When rock-salt cesium bromide (Fm-3m) (P = 1 GPa) is calculated with SCAN, the calculated E_g (direct) is 5.037 eV. Experiment gives CsBr (Pm-3m) at ambient pressure a band gap of 7.3 eV. When Mg2SiGeO6 (R3) is calculated with AM05, the calculated E_g (direct) is 3.384 eV. When a freestanding sheet of molybdenum ditelluride (ε_biax = +3.6% in plane) is calculated with HSE06@PBE, the calculated E_g (direct) is 1.405 eV. We ran PBE on CsSnClI2 (Pmmm) (uniaxially strained by -1.5% along [010]) and found that its calculated E_g (direct) is 1.738 eV. We ran HSE06 on HfSnTi2O8 (P2) and found that its calculated E_g (direct) is 4.837 eV. We ran SCAN on HgBe5Te6 (Cm) and found that its calculated E_g (direct) is 1.994 eV. We ran PBEsol on YTaO4 (P21) (-0.5% biaxial strain in the (010) plane) and found that its calculated E_g (direct) is 3.183 eV. In experiments on unstrained YTaO4 (C2/c), the optical gap is 5.0 eV (single crystal, absorption edge from Tauc plots of polarized transmittance). When wurtzite SiGe (P63mc) is calculated with LDA, the calculated E_g (direct) is 0.588 eV. We ran HSE06 on In2AlSb3 (P3m1) and found that its calculated E_g (direct) is 0.535 eV. When AgCuCl2 (R-3m) is calculated with HSE06+D3(BJ) (remark: doubtful: the step to a band edge, which was taken from another method's bands, may not hold here), the calculated E_g (direct) is 1.935 eV. When ordered Mg0.5Cd0.5S (P3m1) is calculated with PBE, the calculated E_g (direct) is 1.901 eV. When hexagonal lanthana (P-3m1) is calculated with PBE0@PBE, the calculated E_g (direct) is 6.575 eV. When La2O3 (C-form, Ia-3) is measured, the optical gap is 5.6 eV (film, onset of strong absorption, UV absorption edge). We ran GW (G0W0 from PBE) on SnGeS4 (P3m1) and found that its calculated E_g (direct) is 1.744 eV. We ran B3LYP on Cu2GaAlO4 (P-3m1) (biaxial ε_∥ = +3.6%, (10-10) plane) and found that its calculated E_g (direct) is 4.124 eV. We ran PBEsol on CaPbHf2O6 (Amm2) (P = 2.5 GPa) and found that its calculated E_g (direct) is 3.183 eV. We ran GFN1-xTB (tight binding) on ZrSSe (R3m) (remark: doubtful: it relaxed to a cell whose proportions differ from the given one's by over 8%) and found that its calculated E_g (direct) is 0.472 eV. When a sheet of LiBiCl4 is calculated with LDA, the calculated E_g (direct) is 3.000 eV. When RbNaH2O2 (Pm) (biaxial ε_∥ = +2%, (001) plane) is calculated with GW (G0W0 from PBE), the calculated E_g (direct) is 5.219 eV. We ran PBE0@PBE on ordered Sn0.5Si0.5O2 (Cmmm) and found that its calculated E_g (direct) is 4.782 eV. We ran GW (G0W0 from LDA) on rock-salt BaSe (Fm-3m) and found that its calculated E_g (direct) is 3.149 eV. In experiments on it, the smallest direct gap is 3.66 eV (NaCl type, single crystal, 2 K, direct gap at X point). When Mg3HgSTe3 (Pmm2) (uniaxially strained by -1% along [100]) is calculated with PBE0+D3(BJ)-ATM, the calculated E_g (direct) is 2.606 eV. We ran PBEsol on HfSn3O8 (C2/m) (under biaxial strain of +2.4% in the (001) plane, other dimensions fixed) and found that its calculated E_g (direct) is 1.410 eV. We ran r²SCAN+D3(BJ) on Ga2AlN3 (R3) (biaxial ε_∥ = +2.4%, (0001) plane) and found that its calculated E_g (direct) is 2.530 eV. Experimentally, Ga2AlN3 (alloy, P63mc) has a band gap of 4.09 eV (film, photoluminescence peak). We ran PBE on PbCaTi2O6 (P4/mmm) and found that its calculated E_g (direct) is 2.099 eV.